Calculated properties

Q: What does HSE give for wolframite-type TaScO4?
A: The calculated band gap is 5.79 eV.

Q: What does N12-SX give for AlRu2Si (space group No. 225) (+1% uniaxial strain along [110])?
A: The calculated band gap is 0.00 eV.

Q: What does revM11 give for Cs3RbAu2Bi2 (space group Pm)?
A: The calculated band gap is 4.74 eV.

Q: What does r2SCANh give for PdKRbBr4 (space group No. 47)?
A: The calculated band gap is 2.39 eV.

Task: estimate the DD-PBE0 result for ordered CuIn0.5Al0.5Se2 (space group No. 82) (+1.5% biaxial strain in the (001) plane, other dimensions held).
Answer: calculated band gap 1.06 eV

Task: estimate the HISS result for WZnRa2O6 (space group No. 225).
Answer: calculated band gap 5.29 eV

Task: estimate the HSE12s result for ordered Cd0.75Mg0.25Se (space group No. 160).
Answer: calculated band gap 1.91 eV

Task: estimate the r2SCAN-L result for HfRbCsCl4Br2 (space group No. 119).
Answer: calculated band gap 3.82 eV

Task: estimate the HSEsol result for GaNiMo2 (space group No. 216).
Answer: calculated band gap 0.00 eV

Q: What does HSE give for Ba2GdTaO6 (space group Fm-3m) (on the lattice of Ba2ScTaO6)?
A: The calculated band gap is 4.74 eV.

Task: estimate the RS-DDH result for IrZnNaH6 (space group No. 216).
Answer: calculated band gap 4.71 eV

Q: What does r2SCAN+D3(BJ)-ATM give for laitakarite (Bi4Se3) (space group No. 166) (-1.5% uniaxial strain along [1-100])?
A: The calculated band gap is 0.00 eV.

Task: estimate the r²SCAN result for Sc2HgSe2Te2 (space group No. 5).
Answer: calculated band gap 1.25 eV

Q: What does LDA give for Ga2AlN2P (space group Imm2) (+2.4% biaxial strain in the (001) plane)?
A: The calculated band gap is 0.30 eV.

Task: estimate the LDA result for ordered In0.5Al0.5Sb0.25As0.75 (space group No. 115) (-0.75% uniaxial strain along [001]).
Answer: calculated band gap 0.39 eV

Q: What does HSE give for HfTaS3Se (space group No. 156)?
A: The calculated band gap is 0.00 eV.

Q: What does r²SCAN give for LaLuSe2F2 (space group Amm2)?
A: The calculated band gap is 2.84 eV.

Q: What does MS2 give for K3SbTe3 (space group No. 160)?
A: The calculated band gap is 1.16 eV.

Q: What does GW (G0W0@HSE06) give for SrGeN2 (space group No. 122)?
A: The calculated band gap is 4.33 eV.

Task: estimate the HSE result for KInTe2 (space group I-4m2).
Answer: calculated band gap 1.31 eV

Task: estimate the DD-r2SCANH result for Bi2Sb2SSeTe4 (space group Cm) (-1% uniaxial strain along [001]).
Answer: calculated band gap 0.76 eV

Q: What does HSE give for ordered Cd0.75Hg0.25S0.75Te0.25 (space group No. 160)?
A: The calculated band gap is 1.19 eV.

Q: What does TPSSh give for AgPF6 (space group No. 225)?
A: The calculated band gap is 4.46 eV.

Task: estimate the HSE result for ZnCu2SiSe4 (space group No. 121).
Answer: calculated band gap 1.58 eV
When ZnCu2SiSe4 (wurtz-stannite, Pmn21) is measured, the band gap is 2.2 eV (300 K, indirect).

Q: What does HSE give for wurtzite AlSb?
A: The calculated band gap is 1.59 eV.
In the lab, AlSb (F-43m) shows a band gap of 1.68 eV (27 K).

Task: estimate the r²SCAN result for PbFr2Cl4 (space group No. 139).
Answer: calculated band gap 3.02 eV

Task: estimate the GW (G0W0@r2SCAN) result for Mg2HgBeSe4 (space group No. 160) (on the lattice of BeHgMg2S4).
Answer: calculated band gap 2.34 eV

Q: What does r2SCAN+SOC give for Ti3N4 (space group R-3m) (on the lattice of Zr3N4)?
A: The calculated band gap is 0.00 eV.
When unstrained Ti3N4 (phase not stated) is measured, the optical gap is 0.93 eV.

Task: estimate the HSE result for ordered Zn0.5Hg0.5BiAs (space group No. 6).
Answer: calculated band gap 0.00 eV

Task: estimate the GW (G0W0@r2SCAN) result for HgLi2Br2I2 (space group No. 1).
Answer: calculated band gap 4.35 eV

Q: What does r²SCAN give for Al6RhTi (space group No. 123)?
A: The calculated band gap is 0.00 eV.

Q: What does GW (G0W0@HSE06) give for Ge2BiSbSe5 (space group No. 8) (+1% uniaxial strain along [100], other dimensions held)?
A: The calculated band gap is 0.45 eV.